Computed values

Formula & Space group & Case & Functional & Remark & Result & observed \\
\hline
AlB2N2P & P3m1 & Si substituting for N (site 2 of 4), 6.25% Si & DFT (LDA) & - & density of states within about 0.4 eV of the Fermi energy 0.091 states/eV per atom & - \\
V2FeGa & Ama2 & (110)-oriented surface, 5.6 Å thick & DFT (r2SCAN) & doubtful & surface energy γ 2.0 J/m2 & - \\
alpha-PbO2-type SnO2 & - & - & hybrid DFT (HSE06) & - & unit-cell edge length a 4.723 Å; lattice parameter b 5.736 Å; c-axis length 5.226 Å & a = 4.714, b = 5.727, c = 5.214 Å (powder, X-ray diffraction, on the paper's own axes) \\
In3GaSe3S & P1 & - & HSE06+D3 & - & unit-cell edge length a 3.915 Å; lattice parameter b 6.797 Å; c-axis length 8.713 Å; calculated density 5.061 g/cm³; mean distance to the closest neighbouring atom 2.526 Å; mean bond length at the Ga site for 4-fold coordination 2.522 Å & - \\
ZrRhAs & F-43m & - & hybrid DFT (HSE06) & - & calculated electronic band gap 1.7 eV & - \\
Sc3RuPt2 & P-3m1 & - & PET-OMAD-S (machine-learned potential) & - & volume 17 A^3/atom & - \\
MgPb2Se3 & P-3m1 & - & GW (G0W0@r2SCAN) & - & calculated minimum direct band gap 0.944 eV & - \\
Hf3GaN & Cmcm & (110)-oriented surface, 12.7 Å thick & hybrid DFT (HSE06) & - & calculated electronic band gap 0.0 eV & - \\
Pt4Cu5 & I4/mmm & (001) surface, 3.8 Å film & r2SCAN+SOC & - & work function φ 5.2 eV & - \\
KTlS & P2_1/m & (100)-oriented surface, 22.2 Å thick & r2SCAN+SOC & - & VBM depth below vacuum 3.5 eV & - \\
Zr2RuGa3 & P6_3/mmc & (10-10)-oriented surface, 9.0 Å thick & DFT-PBEsol & - & work function φ 3.7 eV & - \\
SrPo & Fm-3m & (001)-oriented surface, 13.5 Å thick & DFT (r2SCAN) & - & VBM depth below vacuum 4.6 eV & - \\
CaMgP2Se6 & R3 & sheet, 2 layers & DFT (LDA) & - & VBM depth below vacuum 6.4 eV & - \\
TiMoCN & P-3m1 & Nb substituting for Ti (next to 6 N), 1 in 8 & HISS+SOC & doubtful: the cells may be in different spin or electronic states, so their differences needn't come from the stated change & density of states within about 0.4 eV of the Fermi energy 0.349 states/eV per atom & - \\
Y8InSe4 & I4/m & (101)-oriented surface, 7.5 Å thick & hybrid DFT (HSE06) & - & work function φ 2.9 eV & - \\
Na3Bi3ZrS8 & R-3m & - & hybrid DFT (HSE06) & - & formation energy -1.0 eV per atom & - \\
V2MnPd8 & C2/m & (100) surface, 13.2 Å film & DFT (r2SCAN) & - & density of states within about 0.2 eV of the Fermi energy 0.700 states/eV per atom; spin polarization around the Fermi energy 44.12 %; largest local spin magnetic moment μ_spin 4.337 μ_B & - \\
TiCu2Al & Fm-3m & Cd_Al defect, 1/8 substitution & PET-OMat-S (machine-learned potential) & - & substitution energy E_sub 1.0 eV & - \\
MgNiN & P4/mmm & (110) surface, 11.0 Å film & DFT-PBEsol & - & surface energy γ 0.9 J/m2 & - \\
PtCu3 & Pm-3m & Cd_Pt defect, 1/8 substitution & DFT-PBEsol & doubtful & density of states within about 0.4 eV of the Fermi energy 0.360 states/eV per atom & - \\
Rh8Ni & I4/mmm & (110)-oriented surface, 16.9 Å thick & r2SCAN+rVV10 & - & density of states within about 0.2 eV of the Fermi energy 1.556 states/eV per atom & - \\
CsRhSe2 & P-3m1 & - & hybrid DFT (HSE06) & - & calculated minimum direct band gap 2.154 eV & - \\
2H-CuAlO2 & P63/mmc & - & OFR2 & - & calculated widest band gap in the vicinity of the Fermi level 1.998 eV; calculated electronic gap between occupied and empty levels 1.998 eV & - \\
Y7Ga3N2 & P2/m & Hg_Ga defect (12-fold site), 1/6 substitution & MS-B86bl & doubtful: it includes the strain energy of another functional's geometry & substitution energy E_sub -0.1 eV & - \\
In2Ga3AsSb4 & Imm2 & - & vdW-DF3-opt1 & doubtful: it includes the strain energy of another functional's geometry & formation energy -0.1 eV per atom & - \\
BaAu4In6 & P-6m2 & neutral H_i defect, vs. pure elements, 33 atoms/cell & hybrid DFT (HSE06) & doubtful: it includes the strain energy of another functional's geometry & E_form 0.6 eV & - \\
Ru2CuAl3 & P4/mmm & neutral Al_Cu defect, vs. pure elements, 24 atoms/cell & hybrid DFT (HSE06) & doubtful: it includes the strain energy of another functional's geometry & E_form 0.4 eV & - \\
Hf5Pd3 & P4/mmm & - & DFT-PBEsol & - & formation energy -0.5 eV per atom & - \\
PH4Br & P4/nmm & neutral Va_H defect, vs. pure elements, 48 atoms/cell & SCAN+rVV10 & doubtful: it includes the strain energy of another functional's geometry & E_form 1.6 eV & - \\
Sc5Si6 & P2/m & Mg_Sc defect (site 2 of 3), 1/20 substitution & r2SCAN+D3(BJ) & - & density of states within about 0.4 eV of the Fermi energy 0.404 states/eV per atom & - \\
TaW4N5 & Cm & Mo substituting for W (site 1 of 2), 1 in 12 & hybrid DFT (HSE06) & doubtful: the cell isn't fully relaxed & density of states within about 0.4 eV of the Fermi energy 0.370 states/eV per atom & - \\
anosovite-type Ta3N5 & - & vanadium at the Ta position (site 2 of 2), 1/18 substitution & DFT-PBEsol & - & substitution energy E_sub 1.5 eV & - \\